Calculated properties

At the BLYP level, B6 La1 Ni12 in Cmc2<sub>1</sub>, No. 36 shows a formation energy from the elements of -0.34 eV/atom.
At the r2SCAN with spin-orbit coupling level, vacancy-ordered double perovskite cesium hexabromotellurate(IV) (geometry from r2SCAN plus rVV10 nonlocal correlation) shows a theoretical E<sub>g</sub> of 2.03 eV. Experiment gives it an optical gap of 1.9 eV (powder, absorption edge).
At the revPBE level, double perovskite lanthanum magnesium titanate shows an a-axis lattice constant of 5.613 Å, a b-axis length of 5.704 Å, a c of 9.747 Å and a lattice parameter β of 125.06 °. When La2MgTiO6 (P21/c) is measured, a = 5.564 Å (powder XRD, on the paper's own axes).
At the PBE0 level, sodium tetrahydridoborate (NaBH<sub>4</sub>) in P4<sub>2</sub>/nmc, No. 137 shows a K<sub>0</sub> of 20 GPa. Experiment gives it a bulk modulus of 22.2 GPa (tetragonal).